Computed values

With r2SCAN+rVV10, we obtain for Rb2MgSiTe2Se2 (Fmm2) a mass density of 4.21 g/cc, an energy relative to the most stable decomposition products of 22 meV per atom and an atomization energy per atom of 3.38 eV atom⁻¹. With r2SCAN+rVV10, we obtain for ThCo (R-3m) a largest atom-resolved magnetic moment of 0.44 μB, a magnetisation μ_0M of 0.00 T, a magnitude of the spin polarisation of the Fermi-level density of states of 0.00 % and a min(E_non-FM) − E_FM of -6 meV per magnetic atom. Calculations on Zn3WN4 (P-43m) with HSE06 hybrid DFT yield a cell volume per atom of 12 Å^3/atom. With r2SCANh, we obtain for tetragonal barium molybdate a calculated band-gap energy of 5.4 eV. Experiment gives BaMoO4 (I41/a) an optical gap of 4.47 eV (scheelite, powder, ball-milled 30 min at 850 rpm, crystallite size 27 nm, UV-Vis absorption). With r2SCAN meta-GGA, we obtain for Zr3O3N2 (P-1) an elastic shear modulus of 67 GPa and a Young's modulus (Y) of 174 GPa. Calculations on the (021) surface of Hf3Ti3C2N3 (Cm) with r2SCAN meta-GGA yield a surface energy per unit area of 2.4 J/m^2. With r2SCAN meta-GGA, we obtain for Ni(C4H6N8)(N3)2 (P-1) (remark: the magnetic order is undecided) a net spin moment of 0.1 μB/atom. With HSE06 hybrid DFT, we obtain for kesterite copper zinc silicon sulfide (I-4) a cell volume per atom of 18 Å^3/atom. In experiments on Cu2ZnSiS4 (Pmn21), the volume is 18.26 Å³/atom (296 K, diffraction). Calculations on ScCu24Al7 (Pm-3m) with r2SCAN meta-GGA yield a bulk modulus B_0 of 146 GPa. Calculations on Pt2As3 (R-3c) with r2SCAN meta-GGA yield a bulk modulus B_0 of 133 GPa. With r2SCAN+rVV10, we obtain for K13Sc24S40 (R-3m) a calculated band-gap energy of 0.0 eV. With r2SCAN meta-GGA, we obtain for AlSi2C2N (P63mc) a net spin moment of 0.0 μB/atom.